Calculated properties

[PBEsol] TlAsGe2N4 [I-4], at 4 GPa: cell volume per atom = 13.3 A^3/atom
[PBE+D4] rhombohedral Al2SeS [R3m], -1.2% biaxial strain in the (0001) plane: conduction-band effective mass = 0.48 m0
[PBE] monoclinic Mn2STe [P21/m]: shortest bond length from Mn to its first coordination sphere = 2.554 Å, longest Mn–X distance (X = first-shell neighbor) = 2.875 Å
[SevenNet-0+D3(BJ) (machine-learned potential)] orthorhombic HfSn3O8 [C222], -0.75% biaxial strain in the (001) plane: cell volume per atom = 13.9 A^3/atom
[PBEsol+U] monoclinic TiIr3O8 [C2/m], +1.2% uniaxial strain along [010]: density of electronic states g(E) within roughly 0.4 eV on either side of the Fermi level = 0.420 states/eV per atom
[MACE-MPA-0 (machine-learned potential)] orthorhombic GeSi11 [Pmm2]: cell volume per atom = 20.7 A^3/atom
[LDA] monoclinic HfZrTi4N6 [C2/m]: computed Eg = 0.00 eV
[LAK] triclinic ZnGe2O5 [P-1] (remark: doubtful: it includes the strain energy of another functional's geometry): formation energy = -1.82 eV atom⁻¹
[r²SCAN] Cs2CO3 [P63/mcm]: computed min. direct gap = 3.901 eV
[rev-vdW-DF2] hexagonal WMoSe4 [P-6m2], +2.4% biaxial strain in the (0001) plane: orientationally averaged effective hole mass (harmonic average) = 0.810 m0, E_strained − E_unstrained = 15.45 meV per atom, average in-plane normal stress (+ tensile, − compressive) = 4.745 GPa
[PBE] monoclinic SnSi5C6 [Cm], +1.5% uniaxial strain along [001]: orientationally averaged effective hole mass (harmonic average) = 0.683 m0, E_strained − E_unstrained = 3.430 meV per atom, axial stress under uniaxial loading (tensile positive) = 6.606 GPa
[PBEsol] YSc3AlInN6 [Pmm2]: cell volume per atom = 11.6 A^3/atom
[HSE06@PBE] trigonal Ga5AlAs6 [P3m1]: computed Eg = 1.03 eV
[LDA] MoTe2, free-standing 2D crystal, -0.5% biaxial strain in its plane: computed min. direct gap = 1.283 eV
[PBEsol] hexagonal Rh5B4 [P63/mmc], at 5 GPa: cell volume per atom = 10.4 A^3/atom [expt.: Rh5B4 (P63/mmc) at ambient pressure: volume = 10.72 Å³/atom (diffraction)]
[PBEsol] cubic TiBi [Fm-3m], on the lattice of ScBi (remark: without LO-TO splitting): highest Γ-point phonon frequency = 161 cm^-1
[AM05] tetragonal CuO [P42/mmc], -1% uniaxial strain along [110] (remark: without LO-TO splitting): highest Γ-point phonon frequency = 547 cm^-1 [expt.: unstrained CuO (monoclinic (tenorite), C2/c): highest zone-centre phonon = 625 cm⁻¹ (powder, 300 K, Raman spectroscopy)]
[revPBE+D3(BJ)] Sb2S3, free-standing 2D crystal: ionisation energy = 5.59 eV
[r²SCAN] Si2GeN4 [P1], -0.5% uniaxial strain along [010]: static εr = 8.1
[WC] Zn2STe [R3m]: computed min. direct gap = 0.248 eV
[PET-MAD-S 1.6 (machine-learned potential)] Ti2V2Si3Ge [Pm]: min. optical phonon freq. at Γ (imag. as negative) = 143.6 cm^-1
[PBE] triclinic CuIn2Se3Br [P1], -1% uniaxial strain along [100]: computed min. direct gap = 0.556 eV
[PBE+SOC] orthorhombic Ti2NbVSi4 [Pmmm], +1.5% biaxial strain in the (001) plane: density of electronic states g(E) within roughly 0.2 eV on either side of the Fermi level = 0.596 states/eV per atom
[HSE06@PBE] Ga3Se2S, free-standing 2D crystal, -1.5% biaxial strain in its plane: computed Eg = 3.11 eV
[LDA] orthorhombic Ca3Mn2O7 [Cmc21], +3% uniaxial strain along [001], other dimensions held: net spin moment = 0.50 Bohr magnetons per atom
[PBEsol] cubic MgCu2 [Fd-3m], at 20 GPa (remark: without LO-TO splitting): highest Γ-point phonon frequency = 413 cm^-1
[PBEsol] hexagonal CoZn [P-6m2], +2.25% biaxial strain in the (0001) plane: min. optical phonon freq. at Γ (imag. as negative) = 138.7 cm^-1
[HSE06@PBE] trigonal Zn2SSe [P3m1], +1% biaxial strain in the (0001) plane: computed min. direct gap = 2.383 eV
[r²SCAN] rhombohedral SnPbSSe [R3m]: cell volume per atom = 27.2 A^3/atom
[PBE] bcc Fe [Im-3m], -2.4% uniaxial strain along [001]: density of electronic states g(E) within roughly 0.2 eV on either side of the Fermi level = 0.928 states/eV per atom, Fermi velocity averaged over the Fermi surface = 4.226 10⁵ m/s, DOS spin polarization near EF = 44.46 %, largest on-site spin moment = 2.114 μB [expt.: unstrained Fe (Im-3m): ordered moment = 2.18 μB (for Fe, spin moment, 3d plus 4s, neutron diffraction)]
[PET-MAD-S 1.6 (machine-learned potential)] orthorhombic HfTiCu2Ge2 [Cmmm]: bulk modulus K = 134 GPa
[GW (G₀W₀@PBE)] TiSiO4 [Cmmm]: computed Eg = 2.87 eV